Computed values

| Compound | Space group | Theory | Bulk modulus [GPa] | experimental value |
|---|---|---|---|---|
| Cs2HgSnSe4 | I-42m | r²SCAN | 20 | - |
| B1 lead telluride | - | r2SCAN+rVV10 | 45 | bulk modulus 39.76 GPa (NaCl-type, 298 K, adiabatic) |
| calcium metavanadate | C2/m | r²SCAN | 61 | bulk modulus 49.1 GPa (powder, high-pressure synchrotron X-ray diffraction) |
| Rb₃Hg₄Bi₂ | C2/m | r2SCAN+rVV10 | 20 | - |
| Rh₃Ga | I4/mmm | r²SCAN | 241 | - |
| manganese(III) arsenate | P2₁/c | r2SCAN+U | 73 | - |
| C14 TiZn2 | P63/mmc | GGA-PBEsol | 122 | - |
| TaAu₄ | I4/m | r²SCAN | 184 | - |
| Sr(OH)Cl | P63mc | r²SCAN | 40 | - |
| TiRh₈ | I4/mmm | r²SCAN | 265 | - |
| AuGa₂ | Fm-3m | r²SCAN | 87 | - |
| Sr2YCu2GaO7 | Ima2 | r²SCAN | 126 | - |
| Na3Ca3AlAs4 | P63mc | r2SCAN+rVV10 | 42 | - |
| CdGaSbS | Pmn2₁ | r2SCAN+rVV10 | 58 | - |
| K3B6O10Br | R3m | r2SCAN+rVV10 | 59 | - |
| Sr₃P₄ | Fdd2 | r2SCAN+rVV10 | 48 | - |
| strontium thiocyanate | C2/c | r²SCAN | 27 | - |
| ZrTi₂ | P6/mmm | r²SCAN | 96 | - |
| ZrGeSb | P4/nmm | r²SCAN | 105 | - |
| ZrNiIr | Imma | r²SCAN | 224 | - |
| ScFeGe₂ | Pbam | r²SCAN | 106 | - |
| magnesium pyrovanadate | C2/c | r²SCAN | 59 | - |
| calcium nitride | C2/m | r²SCAN | 75 | - |
| BaB₂Se₆ | Cmce | r²SCAN | 25 | - |